DFT results

## WO$_2$I$_2$ (tungsten dioxydiiodide) [C2/c]
r2SCAN+rVV10 results
volume: 25 Å³/atom

## HfCu [Pm$\bar{3}$m]
DFT (r2SCAN) results
volume: 17 Å³/atom

## Tl$_2$InTaS$_4$ [I$\bar{4}$2m]
r2SCAN+rVV10 results
volume: 28 Å³/atom

## LiGaGe$_2$O$_6$ [R3]
hybrid DFT (HSE06) results
volume: 9 Å³/atom

## TiGeO4 [I41md]
DFT (r2SCAN) results
volume: 10 Å³/atom

## Y3Cu2AuIn3 [P-62m]
DFT (r2SCAN) results
volume: 22 Å³/atom

## Ba$_3$Sn$_4$F$_2$ [I4/mmm]
r2SCAN+rVV10 results
volume: 32 Å³/atom

## NaMnAs [P4/nmm]
DFT (r2SCAN) results
volume: 20 Å³/atom
lab value: volume = 20.87 Å³/atom (diffraction)

## TlPb5S6 [C2/m]
DFT (r2SCAN) results
volume: 26 Å³/atom

## Lu$_2$CBi [P6$_3$/mmc]
r2SCAN+rVV10 results
volume: 21 Å³/atom

## ZnAu$_2$Br$_4$ [Ima2]
DFT (r2SCAN) results
volume: 32 Å³/atom

## Li$_2$CN$_2$ (lithium cyanamide) [I4/mmm]
r2SCAN+D4 results
volume: 12 Å³/atom
lab value: volume = 11.78 Å³/atom (diffraction)

## ScTaO$_3$F$_2$ [Cc]
DFT (r2SCAN) results
volume: 12 Å³/atom

## BeAs$_9$ [P3m1]
DFT (r2SCAN) results
volume: 22 Å³/atom

## Ba$_3$BN$_2$I$_3$ [Pmm2]
DFT (r2SCAN) results
volume: 41 Å³/atom

## tetragonal TbNi2Sb2 [P4/nmm]
DFT (r2SCAN) results
volume: 19 Å³/atom